First-principles data

Crystal, Space group, System, Theory, Remark, Result, observed
rock-salt NaBr, -, "(110) surface plane, 4.2 Å thin film", AM05, -, surface energy 0.2 J/m2, "NaBr (Fm-3m): surface energy 0.178 J/m² ((001) face, extrapolated to 0 K, cleavage or contact angle)"
FeCo4, C2/m, -, PET-OMat-S (machine-learned potential), -, lowest optical phonon at the zone centre (negative if imaginary) 136.1 cm⁻¹, -
TiMo2RuN2, "Imm2, No. 44", "substitutional W impurity at the Mo site (W_{Mo}) (site 2 of 2), dopant: W, 25%", WC, -, density of states within about 0.4 eV of the Fermi level 0.547 states/eV per atom, -
Mg3ZnSi4N8, "P1, No. 1", -, optB88-vdW, -, electron effective mass 0.35 m_e, -
CdZn5S3Te3, P3m1, "neutral Zn vacancy (site 5 of 5), 36-atom cell, from the pure elements", MACE-MPA-0 (machine-learned potential), -, formation energy 2.1 eV, -
orthorhombic CoTe2, Pnnm, "(010) surface, 6.3 Å film", MACE-MPA-0 (machine-learned potential), -, surface energy 0.3 J/m2, -
Zr2Ag, I4/mmm, "(001) surface, 6.0 Å film", PW91, -, work function 3.9 eV, -
CaPd2Si2, "Fmmm, No. 69", -, PBE, -, density of states within about 0.4 eV of the Fermi level 0.510 states/eV per atom, -
InGa5As6, Cm, "(010) surface, 18.2 Å film", PBEsol, -, mean distance to the nearest neighbour 2.467 Å; distance between the film's outermost nuclei 17.11 Å; shortest distance between two atoms 2.432 Å, -
Hf2TaC3, I4/mmm, -, SevenNet-0 (machine-learned potential), -, formation energy -0.9 eV/atom, -
Ge2SiC, "P3m1, No. 156", "substitutional P impurity at the Si site (P_{Si}), site fraction 1/9", PW91, -, density of states within about 0.4 eV of the Fermi level 0.185 states/eV per atom, -
Mg2SO, "P4/mmm, No. 123", -, PBEsol, doubtful: it includes the strain energy of another functional's geometry, energy of mixing from MgO and MgS in the Fm-3m structure 368.8 meV/atom, -
PdF4, I41md, -, PET-OMAD-S (machine-learned potential), -, volume 13 Å³/atom, PdF4 (Fdd2): volume 12.57 Å³/atom (diffraction)
Ta3NbS8, -, isolated sheet, PBEsol, -, work function 6.0 eV, -
ScTlS2, "P6_3/mmc, No. 194", -, r2SCAN, -, formation energy -1.6 eV/atom, -
InAlNSb, "P3m1, No. 156", -, PET-OMAD-S (machine-learned potential), -, volume 21 Å³/atom, -
Al2Ru, Fm-3m, "(110) surface, 6.1 Å film", PBEsol, -, work function 4.5 eV, -
InGa3Al2As6, "Pm, No. 6", -, PBEsol, -, hole mass (harmonic mean over directions) 0.102 m_e; energy of mixing from In2AlAs3 and Ga2AlAs3 in the Pm structure 8.073 meV/atom, -
AlBN2, R3m, "C substituting for N (site 4 of 4), 1 in 16", PBE, -, lattice constant a 2.873 Å; lattice constant c 28.06 Å; mean distance from the doped site to its 4 nearest neighbours 1.796 Å; change in volume per atom 0.716 %, -
MnP-type NiSi, Pnma, "(001) surface, 11.0 Å film", PBE, -, density of states within about 0.2 eV of the Fermi level 0.371 states/eV per atom, -
ScTaGe4, "F222, No. 22", -, RPBE, -, density of states within about 0.2 eV of the Fermi level 0.345 states/eV per atom, -
alpha-quartz GeO2, P3221, -, r2SCAN, -, computed smallest direct gap 4.275 eV, "band gap 6.6 eV (hexagonal, quartz type)"
alpha-cristobalite SiO2, -, "neutral H interstitial (H_{i}), 24 atoms/cell", HSE06@PBE, -, computed widest gap near the Fermi level 5.265 eV; computed gap between filled and empty levels 5.265 eV; net spin moment of the cell 1 μB; largest spin moment on one atom 0.263 μB, "undoped SiO2 (α-quartz, P3121): band gap 8.9 eV"
Si2CGe, "Pmn2_1, No. 31", "(100) surface plane, 8.2 Å thin film", PBE+D3(BJ), -, ionization potential 4.7 eV, -
Mn3Fe4, R-3m, "(0001) surface, 5.6 Å film", MEAM (force field), -, surface energy 2.2 J/m2, -
wurtzite LiCl, -, "(11-20) surface plane, 5.9 Å thin film", r2SCAN+D4, -, ionization potential 7.8 eV, -
scheelite-type SrMoO4, I41/a, "(001) surface, 12.2 Å film", PBE, -, ionization potential 7.2 eV, -
Sc2OSSe, "P6_3mc, No. 186", "(11-20) surface plane, 5.3 Å thin film", LDA, -, electron affinity 3.8 eV, -
LiScS2, "R-3m, No. 166", -, PET-OMat-S+D3(BJ) (machine-learned potential), -, volume 17 Å³/atom, -
BiSbSeS2, -, isolated sheet, MACE-MPA-0 (machine-learned potential), -, energy of mixing from BiSbS3 and BiSbSe3 as such sheets -0.113 meV/atom, -
MgIn2Sn, "Cmmm, No. 65", -, PBEsol, doubtful: the cell and its end members may not have kept one structure, energy of mixing from In3Sn and Mg3Sn in the Cmmm structure -26.34 meV/atom, -
HfTaNbC3, "Imm2, No. 44", "neutral vacancy on the C sublattice (V_{C}) (site 2 of 3), 30 atoms/cell", LDA, -, density of states within about 0.4 eV of the Fermi level 0.289 states/eV per atom, -